CsRb2Au3Br6 (C2/m), on the lattice of CsK2Au3Br6 by PBEsol (remark: without LO-TO splitting) => highest optical phonon frequency at Γ 258 cm-1
Ga4CN2O (I-42m) by r2SCAN+D4 (remark: without LO-TO splitting) => highest optical phonon frequency at Γ 789 cm-1
BTeF (R3m) by PET-MAD-S 1.6+D3(BJ) (machine-learned potential) (remark: without LO-TO splitting) => highest optical phonon frequency at Γ 1157 cm-1
Ag₃NaSe₄Zr (#215), +1% biaxial strain in the (111) plane by PBEsol (remark: without LO-TO splitting) => highest optical phonon frequency at Γ 275 cm-1
CaHfNb2B8 (Immm) by r2SCAN (remark: without LO-TO splitting) => highest optical phonon frequency at Γ 800 cm-1
AgGaSe₄Zn₂ (#121), +2.4% uniaxial strain along [110] by r2SCAN (remark: without LO-TO splitting) => highest optical phonon frequency at Γ 246 cm-1
HfPdAgAl (F-43m), at 5 GPa by SevenNet-0 (machine-learned potential) (remark: without LO-TO splitting) => highest optical phonon frequency at Γ 243 cm-1
Ge₃Se₄Sn (#6) by LDA (remark: without LO-TO splitting) => highest optical phonon frequency at Γ 215 cm-1
Au₂GaPbZn (#156) by PBEsol (remark: without LO-TO splitting) => highest optical phonon frequency at Γ 159 cm-1
BeSSe₄Sn₄ (#160), on the lattice of BeZn4SSe4 by r2SCAN (remark: without LO-TO splitting) => highest optical phonon frequency at Γ 429 cm-1
Ag₂AsS₃ (#44), -4.5% biaxial strain in the (100) plane, other dimensions held by PET-OMat-S (machine-learned potential) (remark: without LO-TO splitting) => highest optical phonon frequency at Γ 370 cm-1
Ir₅Ni (#123), +1% biaxial strain in the (110) plane by r2SCAN (remark: without LO-TO splitting) => highest optical phonon frequency at Γ 240 cm-1
Hf₂S₄Se₄TiZr (#12) by SevenNet-0+D3(BJ) (machine-learned potential) (remark: without LO-TO splitting) => highest optical phonon frequency at Γ 307 cm-1
MgY3N (Pm-3m) by WC (remark: without LO-TO splitting) => highest optical phonon frequency at Γ 354 cm-1
scheelite-type O₄ScV (#88), +1% biaxial strain in the (110) plane by PBEsol (remark: without LO-TO splitting) => highest optical phonon frequency at Γ 830 cm-1 [experiment: unstrained O4ScV (I41/a): highest zone-centre phonon = 826.1 cm⁻¹ (powder, Raman)]
stannite CdCu₂GeSe₄ (#121) by PBEsol (remark: without LO-TO splitting) => highest optical phonon frequency at Γ 260 cm-1 [experiment: CdCu2GeSe4 (Pmn21): highest zone-centre phonon = 277 cm⁻¹ (powder, 295 K, micro-Raman)]